DFT-r2SCAN predicts that CN3Si2Tc (Pnma, No. 62) has a magnetic moment per atom of 0.00 μ_B/atom. DFT-r2SCAN gives IrPt2W(112) surface (I-4m2, No. 119) a work function of 5.32 eV. HSEsol predicts that CuGaS3SeSn (P1, No. 1) has a ΔE_f of -0.57 eV/atom. r2SCAN+U predicts that CoLiO7P2 (P2_1/c, No. 14) has a ΔE_f of -2.18 eV/atom. DFT-r2SCAN gives the (31-1) surface of Sm3Ru2Ge4 (C2/m) a work function of 3.79 eV. r2SCAN+U predicts that double perovskite In2MnNiO6 has a magnetic moment per atom of 0.50 μ_B/atom. DFT-r2SCAN gives C2MoW (P-6m2, No. 187) a bulk modulus K of 384 GPa. Measurements on Mo0.5W0.5C (alloy, P-6m2) find a bulk modulus of 399.9 GPa (in situ high-pressure XRD). DFT-r2SCAN gives Ag3Nb4O12 (R3, No. 146) a density of 6.20 g cm⁻³, an energy relative to competing phases of 30 meV atom⁻¹, an energy of cohesion of 5.76 eV/atom and a density of states at the Fermi level of 0.37 per eV per atom. DFT-r2SCAN predicts that the (0001) surface of covellite CuS (P63/mmc) has an E_surf of 0.46 J m⁻². DFT-r2SCAN gives AsGeTa5W17 (I4mm, No. 107) a density of 17.45 g cm⁻³, an energy relative to competing phases of 72 meV atom⁻¹, an energy of cohesion of 7.65 eV/atom and a density of states at the Fermi level of 0.42 per eV per atom. r2SCAN+rVV10, against HSE06's band edges gives the H_i defect in AlAsBeGaSbTe (P3m1, No. 156) an E_f(H_i⁺, E_F = E_VBM) of 1.72 eV. r2SCAN+D4 predicts that AlCuGaHO4 (Pmn2_1, No. 31) has a density of 5.04 g cm⁻³ and an energy relative to competing phases of 23 meV atom⁻¹. PET-OMat gives AlFe2RuSc2 (Cmcm, No. 63) (temperature: 1600) a thermal expansion anisotropy (α_max − α_min along the cell axes) from 300 K to 1600 K in MD with a universal potential of 5.1 ×10⁻⁶ K⁻¹. r2SCAN+rVV10 predicts that Sr2MgHgP2F2 (P-4m2) has a volume of 19.6 Å³ per atom. DFT-r2SCAN predicts that Hf9Mg6N16(001) surface (P2, No. 3) (remark: may be polar) has an E_surf of 1.45 J m⁻². G₀W₀@r2SCAN (with r2SCAN's spin-orbit coupling added) predicts that GaHO2 (P6_3mc, No. 186) has a calculated direct QP gap (G₀W₀+SOC) of 6.37 eV and a calculated minimum direct gap minus fundamental gap from G0W0 with spin-orbit coupling of 0.00 eV. G0W0 with spin-orbit coupling predicts that CsO2Sb (C2/c, No. 15) has a calculated VBM–CBM gap of 4.40 eV. DFT-r2SCAN gives LaNaO15Sr3Ti5(110) surface (I-42m, No. 121) an E_surf of 1.21 J m⁻². DFT-r2SCAN predicts that Ge2O4Sn (Pbam, No. 55) has a volume of 13.8 Å³ per atom. DFT-r2SCAN predicts that face-centered cubic Zr (no spin) has a ΔE_f of 0.07 eV/atom. r2SCAN+rVV10 gives BaIn2GeN4 (I-42m) a shear modulus of 52 GPa and a modulus of elasticity in tension of 137 GPa. DFT-r2SCAN gives MgBe2(PO4)2 (C2/c) a volume of 11.0 Å³ per atom. r2SCAN+rVV10 predicts that the (001) surface of Ca4P2O (I4/mmm) has an E_surf of 0.81 J m⁻². DFT-r2SCAN gives In5Ta18TlW12 (Pmm2, No. 25) a Wulff-averaged surface energy of 0.60 J m⁻², a Wulff area ratio A_{hkl}/A_total for the dominant form of 83 %, a flatness of the minimum-surface-energy crystal shape of 9.02, an elongation of the equilibrium crystal habit of 1.08 and an ECS sphericity of 0.45. r2SCAN+rVV10 predicts that AgO13Ta3V2 (Cm, No. 8) has a volume of 15.0 Å³ per atom. r2SCAN+rVV10 predicts that HgS3 (C2, No. 5) has a volume of 23.6 Å³ per atom. DFT-HSE06 predicts that Mg3O6W (R-3, No. 148) has a calculated lowest direct bandgap of 4.88 eV and a calculated band gap in the presence of spin-orbit coupling of 4.74 eV. DFT-PBEsol predicts that AlCuLiMg(110) surface (F-43m, No. 216) has an E_surf of 1.08 J m⁻². DFT-HSE06 gives ThOTe (P4/nmm) a calculated lowest direct bandgap of 1.42 eV, a calculated band gap in the presence of spin-orbit coupling of 1.05 eV, a density of 8.50 g cm⁻³ and an energy relative to competing phases of -81 meV atom⁻¹. Measurements on it find an optical gap of 1.45 eV (at an unstated temperature, by optical absorption, on a single crystal) and a density of 9.72 g/cm³ (PbFCl type, X-ray density, X-ray diffraction). DFT-r2SCAN gives BaO4Rb2Si (P2_13, No. 198) a magnetic moment per atom of 0.00 μ_B/atom. DFT-r2SCAN gives NbS2Se2 (C2/m, No. 12) a volume of 26.5 Å³ per atom. DFT-r2SCAN gives Al4Ba4Mg3O12 (I4/mmm, No. 139) a clamped-ion permittivity ε_∞ computed with the r2SCAN functional of 3.08.